Computed values

manganomanganic oxide (Mn₃O₄) (space group #141) by SCAN => bulk modulus B0 147 GPa; vs experiment: bulk modulus = 137.4 GPa
rock-salt EuSe (space group Fm-3m) by r2SCAN+D3 => bulk modulus B0 49 GPa; vs experiment: bulk modulus = 52 GPa (298 K)
fluorite-type strontium dichloride (space group #225) by SCAN => bulk modulus B0 42 GPa; vs experiment: bulk modulus = 33.5 GPa (fluorite, 300 K, adiabatic, from single-crystal constants, pulse ultrasonic elastic constants)
monoclinic zirconium(IV) oxide by rev-vdW-DF2 => bulk modulus B0 168 GPa; vs experiment: bulk modulus = 210 GPa (ZrO2 type, 7-coordinated)
rock-salt NbC (space group Fm-3m) by BEEF-vdW => bulk modulus B0 298 GPa; vs experiment: bulk modulus = 307 GPa (initial value from lattice parameter compression, shock-based marker pressure scale, high-pressure X-ray diffraction)
orthorhombic gadolinium ferrite by r2SCAN+rVV10, under hydrostatic pressure => bulk modulus B0 196 GPa; vs experiment: bulk modulus = 182 GPa (GdFeO3-type perovskite, isothermal, from high-pressure compression)
galena (lead monosulfide) (space group #225) by revPBE => bulk modulus B0 49 GPa; vs experiment: bulk modulus = 58.6 GPa (galena, 298 K, adiabatic, from single-crystal constants)
AlB2-type titanium diboride by r2SCAN+D3 => bulk modulus B0 268 GPa; vs experiment: bulk modulus = 250 GPa (single crystal, 300 K, rectangular parallelepiped resonance)
Mg₁₀Si₃O₁₈H₄ (space group #34) by r2SCAN0 => bulk modulus B0 161 GPa; vs experiment: Mg10Si3O18H4 (superhydrous B, Pnnm): bulk modulus = 153.83 GPa (Hill average of single-crystal elastic constants)
paraelectric SbSI (space group Pnma) by rVV10, Reuss's bound, as under hydrostatic pressure => bulk modulus B0 21 GPa
tetragonal WSi2 (space group I4/mmm) by DFT (PBEsol) => bulk modulus B0 234 GPa; vs experiment: bulk modulus = 222 GPa
PbFeO₄B (space group #62) by r2SCAN+U => bulk modulus B0 72 GPa
RbTi₂P₃O₁₂ (space group #167) by vdW-DF2 => bulk modulus B0 112 GPa; vs experiment: bulk modulus = 104 GPa (R-3c, single crystal, high-pressure single-crystal XRD)
B1 hafnium(III) nitride by AM05 => bulk modulus B0 293 GPa; vs experiment: bulk modulus = 260 GPa
cubic RbBH4 (space group F-43m) by vdW-DF-cx => bulk modulus B0 13 GPa; vs experiment: RbBH4 (Fm-3m): bulk modulus = 14.5 GPa
iridium triarsenide (IrAs₃) (space group #204) by OFR2 => bulk modulus B0 149 GPa; vs experiment: bulk modulus = 150 GPa (skutterudite)
KCN (space group Pmmn) by DFT (PBEsol) => bulk modulus B0 17 GPa; vs experiment: KCN (NaCl type, Fm-3m): bulk modulus = 14.3 GPa
otavite (CdCO3) (space group R-3c) by r2SCAN, Reuss's bound at 300 K => bulk modulus B0 95 GPa; vs experiment: bulk modulus = 97 GPa
zircon-type holmium vanadate by PBE0 => bulk modulus B0 144 GPa; vs experiment: bulk modulus = 143 GPa (powder, high-pressure X-ray diffraction in argon)
hexagonal close-packed technetium by r2SCAN+D4 => bulk modulus B0 324 GPa; vs experiment: bulk modulus = 281 GPa
rock salt lanthanum monosulphide by vdW-DF2 => bulk modulus B0 70 GPa; vs experiment: bulk modulus = 83 GPa (fcc)
indium metal (In) (space group #139) by vdW-DF-cx => bulk modulus B0 44 GPa; vs experiment: bulk modulus = 41.6 GPa (tetragonal, single crystal, 298 K, Reuss value from single-crystal elastic constants)
wurtzite ZnO (space group P63mc) by r2SCANh => bulk modulus B0 154 GPa; vs experiment: bulk modulus = 144 GPa
brucite Mg(OH)2 (space group P-3m1) by r2SCANh => bulk modulus B0 55 GPa; vs experiment: bulk modulus = 39.6 GPa (brucite)